DFT results

At the SevenNet-0 (machine-learned potential) level, yttrium orthoniobate (#115) (at 10 GPa) (remark: doubtful) shows an average volume per atom of 11 Å³ per atom. Experimentally, YNbO4 (C2/c) at ambient pressure has a volume of 12.22 Å³/atom (diffraction). According to DFT (LDA), lithium metagallate (#123) (-1.6% uniaxial strain along [001]) has an electron effective mass m* of 0.22 mₑ. At the HSE06@PBE level, BaAl2SnO6 (R32) shows a calculated band gap Eg of 1.7 eV. According to DFT (PBEsol), LaBiAl2O6 (#155) (at 7.5 GPa) has an average volume per atom of 10 Å³ per atom.